La₂O₄Zn in I4/mmm | DFT-PBEsol | calculated band-gap energy 0.6 eV
In₆Ir in P4/mmm, +3% (110) biaxial strain, out-of-plane dimension fixed | DFT (LDA) | calculated band-gap energy 0.0 eV
AgInMg₂Se₄ in I-42m, +1.5% (100) biaxial strain, out-of-plane dimension fixed | EV93 | calculated band-gap energy 1.7 eV
molybdenum trisulphide (MoS₃) in Imma, ε_biax = +2% in the (001) plane | DFT (LDA) | calculated band-gap energy 0.0 eV
Cd4Zn3Te7 in R3m | revPBE0+SOC | calculated band-gap energy 2.1 eV
AlCNSi in P3m1 | vdW-DF3-opt1 | calculated band-gap energy 3.4 eV
tetragonal BaNi2As2 in I4/mmm | PBEsol+DMFT | calculated band-gap energy 0.0 eV; vs experimental value: band gap = 0 eV (metallic, no gap)
ordered ZnSn₀.₅Si₀.₅O₃ in R3 | DD-r²SCANH+SOC | calculated band-gap energy 5.6 eV
MgCd4S2Se3 in Imm2 | DFT-HSE06 | calculated band-gap energy 2.0 eV
AlNb in P2₁3 | DFT-r2SCAN | calculated band-gap energy 0.0 eV
InMg₂ in Pmmn | DFT-PBEsol | calculated band-gap energy 0.0 eV; vs experimental value: InMg2 (P-62m): band gap = 0 eV (a metal, no gap)
AgCuIn₂S₂Se₂ in P1 | M11 | calculated band-gap energy 5.6 eV
ordered Na₀.₅K₀.₅In₀.₅Ga₀.₅F₃ in F-43m, strained +4.5% in shear between [001] and [110] | r²SCAN+D3(BJ)-ATM | calculated band-gap energy 4.3 eV
ordered In₀.₇₅Al₀.₂₅Sb₀.₂₅P₀.₇₅ in Pmm2 | r²SCAN0+SOC | calculated band-gap energy 2.1 eV
BaAu3 in R-3m | HSEsol | calculated band-gap energy 0.0 eV
Al₂In₄PSb₅ in P3m1, ε_biax = +1.5% in the (0001) plane | r²SCANh | calculated band-gap energy 0.2 eV
Co₃GaSc₂ in R-3m, uniaxial strain ε = -1% along [1-100] | DFT-PBEsol | calculated band-gap energy 0.0 eV
BaCuMg₂ in R3m | DFT-HSE06 | calculated band-gap energy 0.0 eV
BiBr₆Li₂Na in R-3, ε_biax = +0.75% in the (0001) plane | HISS+SOC | calculated band-gap energy 3.5 eV
AlLa₃Sn₂Y₃Zn₃ in Imm2, same cell size and shape as La₃Y₃Zn₃AlGa₂ | DFT-HSE06 | calculated band-gap energy 0.0 eV
ScCoIr2B2 in Cccm, -2% biaxial strain in the (010) plane | HSE03 | calculated band-gap energy 0.0 eV
HfN₄WZr₂ in Pmm2 | DFT-PBEsol | calculated band-gap energy 0.0 eV
ordered Hf₀.₅Zr₀.₅STe in Cm, ε_biax = +1% in the (100) plane | r²SCAN+D3(BJ) | calculated band-gap energy 0.2 eV
MoRu in Pmmn | BLYP | calculated band-gap energy 0.0 eV; vs experimental value: Mo0.5Ru0.5 (alloy): band gap = 0 eV (a metal, no gap)
CNiRh₂Zn in P4/mmm | rev-vdW-DF2 | calculated band-gap energy 0.0 eV
Cd₄SnTe₅ in I4/mmm, same cell size and shape as Ca₄SnTe₅ | DFT-HSE06 | calculated band-gap energy 0.0 eV
C₃Nb₂TaTi in R3m | OFR2 | calculated band-gap energy 0.0 eV
ordered BeSe₀.₂₅Te₀.₇₅ in P-4m2, pressurized to 6 GPa | DFT-HSE06 | calculated band-gap energy 2.4 eV
aluminum orthovanadate (AlVO₄) in C2/m | DFT-HSE06 | calculated band-gap energy 4.1 eV
Br₆I₃LiNa₂ in C2/m | DFT-HSE06 | calculated band-gap energy 2.2 eV
ordered GaTe₀.₇₅Se₀.₂₅ in P3m1, pressurized to 4.5 GPa | HSE06+D3(BJ) | calculated band-gap energy 0.5 eV
C₂CuLa in Amm2 | DFT (LDA) | calculated band-gap energy 0.0 eV